β-Zr (Im-3m): theory against experiment

### Lattice constant a
| source | value | notes |
|---|---|---|
| r²SCAN | 3.581 Å | calculated |
| GGA-PBE | 3.574 Å | calculated |
| GGA-PBEsol | 3.519 Å | calculated |
| experiment | 3.62 Å | β (bcc), high-temperature phase |
| experiment | 3.609 Å | β, cI2 |
| experiment | 3.61 Å | β, bcc, high-temperature phase |
| experiment | 3.617 Å | β, bcc, high-temperature phase, 867 C |

### Volume
| source | value | notes |
|---|---|---|
| MEAM (force field) | 22.94 Å³/atom | calculated |
| SCAN | 22.7 Å³/atom | calculated |
| MS-B86bl | 22.72 Å³/atom | calculated |
| CHGNet 0.3.0 (machine-learned potential) | 22.97 Å³/atom | calculated |
| GGA-PBEsol | 21.8 Å³/atom | calculated |
| GGA-PBE | 22.84 Å³/atom | calculated |
| MACE-MPA-0 (machine-learned potential) | 23.32 Å³/atom | calculated |
| PBEsol+SOC | 21.81 Å³/atom | calculated |
| LDA | 21.26 Å³/atom | calculated |
| revTPSS | 22.26 Å³/atom | calculated |
| HSE | 22.95 Å³/atom | calculated |
| vdW-DF2 | 24.2 Å³/atom | calculated |
| r²SCAN | 22.92 Å³/atom | calculated |
| r2SCAN+SOC | 22.96 Å³/atom | calculated |
| experiment | 23.72 Å³/atom | diffraction |

### Density
| source | value | notes |
|---|---|---|
| GGA-PBE | 6.621 g/cm³ | calculated |
| GGA-PBEsol | 6.949 g/cm³ | calculated |
| r²SCAN | 6.61 g/cm³ | calculated |
| experiment | 6.47 g/cm³ | β, bcc, high-temperature phase, actual measurement temperature unclear |
| experiment | 6.45 g/cm³ | β, high-temperature phase, first solid formed on freezing |

### Band gap
| source | value | notes |
|---|---|---|
| optB88-vdW | 0.00 eV | calculated |
| HSE | 0.00 eV | calculated |
| vdW-DF2 | 0.00 eV | calculated |
| revTPSS | 0.00 eV | calculated |
| r²SCAN | 0.00 eV | calculated |
| SCAN | 0.00 eV | calculated |
| MS-B86bl | 0.00 eV | calculated |
| rSCAN | 0.00 eV | calculated |
| WC | 0.00 eV | calculated |
| GGA-PBEsol | 0.00 eV | calculated |
| GGA-PBE | 0.00 eV | calculated |
| LDA | 0.00 eV | calculated |
| rev-vdW-DF2 | 0.00 eV | calculated |
| LDA+SOC | 0.00 eV | calculated |
| experiment | 0 eV | β (bcc), metallic, no gap |